Formula & Space group & Theory & Cell volume per atom [A^3/atom] & lab value \\
\hline
bismuth magnesium oxide (Bi$_{2}$MgO$_{4}$) & C2/m, No. 12 & r²SCAN+rVV10 & 15 & - \\
manganese gallium oxide (Mn$_{3}$Ga$_{2}$O$_{8}$) & C2/m, No. 12 & r2SCAN meta-GGA & 11 & - \\
Pt$_{7}$Cu intermetallic & Fm$\bar{3}$m, No. 225 & r2SCAN meta-GGA & 15 & volume 14.77 Å³/atom (diffraction) \\
rubidium tin telluride (Rb$_{2}$Sn$_{2}$Te$_{3}$) & P2$_{1}$/c, No. 14 & r²SCAN+rVV10 & 39 & - \\
V$_{2}$O$_{3}$(SeO$_{4}$)$_{2}$ & C2/c, No. 15 & HSE06 hybrid DFT & 14 & - \\
copper vanadium oxide (CuV$_{5}$O$_{12}$) & C2/m, No. 12 & r2SCAN meta-GGA & 10 & - \\
N$_{2}$S$_{3}$O$_{5}$ & P2$_{1}$/c, No. 14 & r²SCAN+rVV10 & 14 & - \\
Cu$_{2}$MgGeSe$_{4}$ & I$\bar{4}$2m, No. 121 & HSE06+D3 & 22 & - \\
BaZnGa$_{3}$ intermetallic & I4mm, No. 107 & r2SCAN meta-GGA & 22 & - \\
Nb5In2 & I4/mmm & r2SCAN meta-GGA & 19 & - \\
tin sesquioxide (Sn$_{2}$O$_{3}$) & P2$_{1}$/c, No. 14 & optB86b-vdW & 15 & - \\
Ge$_{38}$Sb$_{7}$AsI$_{8}$ & R3, No. 146 & HSEsol & 23 & - \\